[PBE] SiTi (space group Cmmm), under uniaxial strain of +2% in the [010] direction, other dimensions fixed: mean nearest-neighbour distance = 2.635 angstrom, d_min(Si–first shell) = 2.635 angstrom, distance from silicon to the furthest atom in its first coordination sphere = 2.873 angstrom
[AM05] AlGeLa (space group I41md): volume = 23 Å^3/atom; vs observed: volume = 23.23 Å³/atom (diffraction)
[PET-OMat-S (machine-learned potential)] zinc blende BP, under uniaxial strain of +3% in the [111] direction, other dimensions fixed: energy relative to the unstrained structure = 11.54 meV/atom, uniaxial stress (tension positive) = 10.35 GPa
[PET-OMat-S (machine-learned potential)] ordered Sn0.25Si1.25Ge0.5C (space group P3m1) (remark: without LO-TO splitting): highest-frequency Γ mode without LO–TO splitting = 797 1/cm
[PET-MAD-S 1.6+D3(BJ) (machine-learned potential)] Na3PS4 (space group I-43m): volume = 20 Å^3/atom; vs observed: Na3PS4 (P-421c): volume = 21.44 Å³/atom (300 K, diffraction)
[PBE] LuNaSSe (space group I41md), +1.5% uniaxial strain along [110]: total (electronic + ionic) dielectric constant = 25
[PBE+U] Ag5Eu2Ga17Y4 (space group C2/m): formation energy per atom = -0.4 eV per atom
[PBEsol] C5Nb4V (space group R-3m): cell length a = 3.110 angstrom, cell length c = 37.85 angstrom, ρ = 7.584 g/cm^3, mean nearest-neighbour distance = 2.183 angstrom, d_min(C–first shell) = 2.123 angstrom, distance from carbon to the furthest atom in its first coordination sphere = 2.223 angstrom
[PBE] NbZrO4 (space group P4/mmm), +2.4% uniaxial strain along [110]: volume = 11 Å^3/atom
[LDA] AgAsHgS3 (space group Cc), (010) biaxial strain, ε = -1.6%: computed electronic band gap = 1.1 eV; vs observed: unstrained AgAsHgS3 (Cc): band gap = 1.9 eV (powder)
[PBE] ordered ScGa0.5Al0.5 (space group Cmmm), (100) biaxial strain, ε = +0.8%: volume = 19 Å^3/atom
[PBE] CoNbSe4 (space group P-6m2) (remark: doubtful: it includes the strain energy of another functional's geometry): formation energy per atom = -0.5 eV per atom
[PBE+D3(BJ)] AgCuO (space group Cmcm), (100) biaxial strain, ε = +1.5%: computed smallest valence-to-conduction band gap at the same k-point = 1.040 eV
[HSE06@PBE] AsHgI2N (space group Amm2), fixed HgPNI2 cell: computed electronic band gap = 1.9 eV
[PBEsol0] In2PAs (space group P3m1): computed smallest valence-to-conduction band gap at the same k-point = 1.331 eV
[PBEsol] C54 TiSi2 (space group Fddd) (remark: without LO-TO splitting): highest-frequency Γ mode without LO–TO splitting = 441 1/cm
[LAK] La2MgO4 (space group I4/mmm), (001) biaxial strain, ε = +1.6%: me* = 0.58 m₀
[MACE-MPA-0 (machine-learned potential)] ordered InP0.25As0.75 (space group Pmm2): lowest zone-center optical phonon frequency (negative if imaginary) = 50.72 1/cm
[PBE] Ag3AsCa3P2 (space group P-6) (remark: without LO-TO splitting): highest-frequency Γ mode without LO–TO splitting = 242 1/cm
[PBEsol] AlAsGaN (space group P3m1), (0001) biaxial strain, ε = -0.8%: cell length a = 3.492 angstrom, cell length c = 6.013 angstrom, ρ = 4.854 g/cm^3, mean nearest-neighbour distance = 2.079 angstrom, d_min(Ga–first shell) = 1.970 angstrom, distance from gallium to the furthest atom in its first coordination sphere = 1.970 angstrom
[LDA] Ni2O3Pb (space group Cmmm): net magnetic moment μ = 0.0 μ_B/atom
[GW (G0W0@PBE)] Cl3Sb (space group R-3), at 1 GPa: computed electronic band gap = 5.0 eV
[LDA] CK (space group I41/acd): computed electronic band gap = 3.1 eV
[PBEsol] 3C-SiC (space group F-43m), +3% uniaxial strain along [110] (remark: without LO-TO splitting): highest-frequency Γ mode without LO–TO splitting = 789 1/cm; vs observed: unstrained SiC (3C (zinc blende), F-43m): highest zone-centre phonon = 797.5 cm⁻¹ (292 K, FTIR reflectance)